First-principles data

Q: What does r²SCAN give for K2LiGaF6 [Fm-3m] (on the lattice of K2LiAlF6)?
A: The calculated smallest direct gap is 7.768 eV.

Q: What does PET-OMat-S (machine-learned potential) give for CuScBiCrO6 [Cm, No. 8]?
A: The volume is 11.9 Å³/atom.

Task: estimate the r²SCAN result for Na2AgBr3 [I4/mmm, No. 139].
Answer: static permittivity 8.6

Q: What does HSE give for BaPdInSi2 [I4mm, No. 107] (remark: without LO-TO splitting)?
A: The top optical phonon is 269 cm-1.

Task: estimate the r²SCAN result for AgIrS2 [R-3m].
Answer: calculated smallest direct gap 0.710 eV

Q: What does PET-OMat-S (machine-learned potential) give for ordered ZnS0.25Te0.75 [Cm, No. 8]?
A: The bulk modulus is 47 GPa.

Q: What does GGA-PBEsol give for strontium aluminum niobate (Sr2AlNbO6) [I4/m, No. 87] (remark: doubtful)?
A: The shear modulus (Hill average) is 99.78 GPa, the Young's modulus (Hill average) is 252.5 GPa, the elastic constant C44 is 93.22 GPa, the Poisson's ratio (Hill average) is 0.266, the longitudinal speed of sound in a polycrystal is 7.509 km/s and the transverse speed of sound in a polycrystal is 4.243 km/s.

Task: estimate the HSE result for LaFeIrSi2 [I-4m2].
Answer: volume 16.9 Å³/atom

Q: What does GFN1-xTB (tight binding) give for ordered Sn0.5Ge0.25Si0.25 [R3m, No. 160]?
A: The lowest optical phonon at the zone centre (negative if imaginary) is 27.25 cm⁻¹.

Task: estimate the MACE-MPA-0 (machine-learned potential) result for Zr2MoCN [C2].
Answer: shear modulus (Hill average) 82.61 GPa, Young's modulus (Hill average) 218.7 GPa, Poisson's ratio (Hill average) 0.323, longitudinal speed of sound in a polycrystal 6.524 km/s, transverse speed of sound in a polycrystal 3.333 km/s and elastic Debye temperature 465.8 K

Task: estimate the EAM (force field) result for Cu2Al [C2/m, No. 12] (remark: doubtful: it relaxed to a cell whose proportions differ from the given one's by over 8%).
Answer: volume 13.5 Å³/atom

Q: What does GGA-PBEsol give for Ba3Sc2ZrO9 [P-3m1, No. 164] (+4.5% biaxial strain parallel to (11-20)) (remark: without LO-TO splitting)?
A: The top optical phonon is 665 cm-1.

Q: What does r2SCAN+D3(BJ) give for PtCl3I [C2/m] (+1.2% biaxial strain in the (001) plane)?
A: The volume is 25.2 Å³/atom.

Task: estimate the HSE result for BaHfAs2O8 [C2/m, No. 12] (external pressure of 8 GPa).
Answer: calculated smallest direct gap 5.985 eV

Task: estimate the optB86b-vdW result for Mg2NbPd3 [P4/mmm, No. 123].
Answer: density of states within about 0.2 eV of the Fermi level 0.413 states/eV per atom, shear modulus (Hill average) 58.47 GPa, Young's modulus (Hill average) 152.3 GPa, elastic constant C11 219.5 GPa, elastic constant C12 67.93 GPa and elastic constant C13 107.3 GPa

Q: What does LAK give for TiAgZn [P-6m2, No. 187] (lattice parameters set to HfAgZn values)?
A: The density of states within about 0.2 eV of the Fermi level is 1.021 states/eV per atom and the mean Fermi velocity is 2.832 10⁵ m/s.

Q: What does SCAN+rVV10 give for GaAlSe3 [Cc, No. 9]?
A: The calculated band gap is 1.79 eV.

Q: What does PET-MAD-S 1.6+D3(BJ) (machine-learned potential) give for Cs3RbTeHI [I4mm]?
A: The volume is 44.4 Å³/atom.

Task: estimate the GGA-PBEsol result for FeRuSi8 [Cmmm].
Answer: elastic Debye temperature 551.5 K

In the lab, LaAgBi2 (P4/nmm) shows a = 4.582, c = 10.62 Å (tetragonal layered, CaMnBi2-type, powder X-ray diffraction).
Task: estimate the r²SCAN result for LaAgBi2 [P4/nmm].
Answer: density 9.634 g/cm³, mean distance to the nearest neighbour 3.129 Å, lattice constant a 4.562 Å, lattice constant c 11.01 Å and mean distance from the Ag site to its 4 nearest neighbours 2.972 Å

Task: estimate the GGA-PBEsol result for La5ScRh2Zn4 [I4mm, No. 107].
Answer: energy of formation -0.38 eV/atom

Task: estimate the GGA-PBEsol result for NaLiAu2Pb2Te4 [P2, No. 3].
Answer: volume 29.3 Å³/atom

Task: estimate the GGA-PBEsol result for Ge3Si2C [P3m1] (+1% biaxial strain in the (10-10) plane).
Answer: density of states within about 0.2 eV of the Fermi level 0.098 states/eV per atom, energy relative to the unstrained cell 2.197 meV/atom and mean in-plane stress, positive in tension 1.923 GPa

Task: estimate the GGA-PBEsol result for ZrTaNbSi6 [P2].
Answer: lowest optical phonon at the zone centre (negative if imaginary) 109.9 cm⁻¹, electron-phonon coupling constant λ 0.237 and electrons' mean free path at 300 K 16.86 nm

Q: What does GGA-PBEsol give for Zr2Mo3Al [R-3m]?
A: The energy of formation is -0.25 eV/atom.

Task: estimate the HSE result for ordered Cd0.2Zn0.8S [R3m, No. 160].
Answer: volume 21.0 Å³/atom

Q: What does r²SCAN give for TaNb2RuN4 [Pmm2, No. 25]?
A: The volume is 10.6 Å³/atom.

Q: What does r²SCAN give for Ge3C [R3m] (-1.5% uniaxial strain along [11-20]) (remark: doubtful)?
A: The electron-phonon coupling constant λ is 0.199 and the electrons' mean free path at 300 K is 12.36 nm.

Q: What does r²SCAN give for ordered Ga0.4Al0.6N [R3m, No. 160] (external pressure of 4 GPa)?
A: The lattice constant a is 3.108 Å, the lattice constant c is 38.07 Å, the density is 4.543 g/cm³, the mean distance to the nearest neighbour is 1.887 Å, the shortest distance from Al to its first shell of neighbours is 1.870 Å and the longest distance from Al to its first shell of neighbours is 1.895 Å.

Q: What does PET-OMat-S (machine-learned potential) give for AlB5P5As [Pm, No. 6] (uniaxially strained by +2% along [010], zero transverse strain) (remark: without LO-TO splitting)?
A: The top optical phonon is 738 cm-1.

Q: What does HSE give for Ga3AlAs2Sb2 [P3m1, No. 156]?
A: The volume is 25.9 Å³/atom.

Task: estimate the HSE result for LaIrAsO [P4/nmm].
Answer: density of states within about 0.2 eV of the Fermi level 0.230 states/eV per atom